Computed values

EAM (force field) predicts that L12 Ni3Fe has a bulk modulus of 159 GPa. GGA-PBE predicts that the (110) surface of rock-salt KCl (Fm-3m) (13.5 Å film) has a film thickness t from the outermost nuclear positions of 11.21 Å and a shortest nearest-neighbor distance of 3.074 Å. SevenNet-l3i5 (machine-learned potential) gives the (11-20) face of CuCrS2 (copper chromium sulfide) (No. 160) (film thickness 6.9 Å) a surface energy per unit area of 0.5 J/m2. DFT-LDA gives a sheet of MgIn2Se4 (R-3m) (2 layers) an electron affinity of 5.2 eV. DFT-LDA gives the (100) face of TiMoN (titanium molybdenum nitride) (No. 119) (film thickness 6.4 Å) a density of states within about 0.2 eV of the Fermi energy of 0.888 states/eV per atom. PW91 gives a 2D sheet of PbSe (lead selenide) (No. 63) (2-layer-thick film) an electron affinity of 3.4 eV. In experiments on PbSe (Fm-3m), the electron affinity is 4.2 eV. GGA-PBEsol predicts that a (110)-oriented film of MoNi intermetallic (~11 Å thick ({100} of the parent cubic lattice)) has an a-axis length of 3.686 Å, a unit cell dimension b of 3.749 Å, a mean nearest-neighbor separation of 2.525 Å and a geometric thickness (center to center of the outermost atoms) of 9.136 Å. HSE06@PBE gives Zn substituting for Tl in TlSbO2 (P4mm) (under -2.25% of biaxial strain in the (001) plane (on the ordered crystal's own axes), 12.5% Zn) a calculated largest Eg near the Fermi energy of 1.187 eV, a calculated HOMO-LUMO gap of 0.639 eV, a net spin magnetic moment per cell of 1 μ_B and a largest atomic spin magnetic moment of 0.168 μ_B. DFT-LDA gives a 2D sheet of BN (No. 187) (1 monolayer) (remark: doubtful) an electron effective mass of 0.88 m0. BLYP gives a (001)-oriented film of Pb (thickness t ≈ 7 Å) an E_vac − EF of 3.7 eV. WC predicts that a NaCl-type HfC(110) slab (film thickness 4.9 Å) has an E_vac − EF of 3.7 eV. In the lab, HfC (Fm-3m) shows a work function of 4.63 eV. r²SCAN predicts that Zr2CSi (No. 26) has a ΔEf of -0.5 eV atom⁻¹. PET-OMat-S (machine-learned potential) gives Ta substituting for Nb (Ta_Nb) in NbSiAs (No. 129) (substitution level 1/8) a substitution energy of 0.3 eV. GGA-PBE predicts that SrCaCu2Sb2 (strontium calcium copper antimonide) (No. 164) has an atomic volume of 25 Å^3/atom. GGA-PBEsol predicts that F substituting for O (F_O) (next to 1 Hf and 2 Ti) in ordered Hf0.5Ti0.5O2 (No. 5) (x_F = 25%) has a net spin magnetic moment per cell of 1 μ_B and a largest atomic spin magnetic moment of 0.693 μ_B. PET-MAD-S 1.6+D3(BJ) (machine-learned potential) gives Td-TaIrTe4 a ΔEf of -0.4 eV atom⁻¹. HSE06@PBE predicts that an ordered Si0.5Ge0.5(010) slab (No. 40) (H-passivated thin film, t = 11.1 Å) has an ionization energy of 5.1 eV. GGA-PBE gives the (010) surface of SnGeSiN4 (P21/m) (7.9 Å film) an ionization energy of 5.7 eV. GGA-PBE predicts that a neutral Sc vacancy (site 1 of 2) in Sc2InN3 (P-3m1) (36-atom cell) (remark: doubtful: the moment doesn't fit the electron count, so bands are partly filled on this k-mesh) has a calculated largest Eg near the Fermi energy of 0.876 eV and a calculated HOMO-LUMO gap of 0.000 eV. GGA-PBEsol predicts that the (110) face of VNiSi (vanadium nickel silicide) (No. 216) (film thickness 3.8 Å) has a surface energy per unit area of 2.3 J/m2. PET-OMat-S (machine-learned potential) predicts that the (11-20) face of InAuCuSb (indium gold copper antimonide) (No. 156) (film thickness 6.5 Å) has a surface energy per unit area of 0.6 J/m2. HSE06@PBE predicts that Al substituting for In (Al_In) (site 1 of 3) in ordered In0.6Ga0.4N (No. 8) (substitution level 1/9) has a calculated largest Eg near the Fermi energy of 1.443 eV and a calculated HOMO-LUMO gap of 1.443 eV. PET-MAD-S 1.6 (machine-learned potential) gives Ti6GaAl5 intermetallic (No. 12) a G_VRH of 72.10 GPa and a VRH Young's modulus of 178.5 GPa. PET-OMAD-S (machine-learned potential) gives cubic CdF2 an atomic volume of 13 Å^3/atom. In the lab, it shows a volume of 13.03 Å³/atom (diffraction). GGA-PBE predicts that an InGaPAs(11-20) slab (No. 160) (film thickness 4.1 Å) has an electron affinity of 3.6 eV. PW91 predicts that a neutral missing S atom (V_S) in CaSO4 (No. 216) (24 atoms per supercell, pure elements as reference) (remark: doubtful: it includes the strain energy of another functional's geometry) has an E_form of 14.1 eV. GGA-PBEsol gives a Ga3SbS4(100) slab (No. 139) (film thickness 5.4 Å) (remark: doubtful) a density of states within about 0.2 eV of the Fermi energy of 0.355 states/eV per atom. DFT-LDA predicts that Cl substituting for C (Cl_C) (next to 6 Zr) in ordered Zr0.75Ti0.25C (No. 221) (substitution level 1/16) (remark: doubtful: it includes the strain energy of another functional's geometry) has a substitution energy of -0.1 eV. GGA-PBE gives InGaAlN3 (indium gallium aluminum nitride) (No. 4) a directional harmonic mean hole mass ⟨1/mh*⟩⁻¹ of 0.488 m0. PET-OMAD-S+D3(BJ) (machine-learned potential) predicts that Y3Sc2InN6 (yttrium scandium indium nitride) (No. 8) has a G_VRH of 116.3 GPa, a VRH Young's modulus of 286.5 GPa, a highest Γ-point phonon frequency of the simulation cell of 646.9 cm⁻¹ and a mixing energy relative to Sc5InN6 and Y5InN6 in the C2/m structure of 44.28 meV/atom. vdW-DF-cx predicts that V2FeCoPd6Ni6 (No. 121) (remark: doubtful: it includes the strain energy of another functional's geometry) has a mixing energy relative to VFePd3Ni3 and VCoPd3Ni3 in the P-4m2 structure of 1.867 meV/atom. SevenNet-l3i5 (machine-learned potential) predicts that InAlO3 (R-3c) has an atomic volume of 10 Å^3/atom.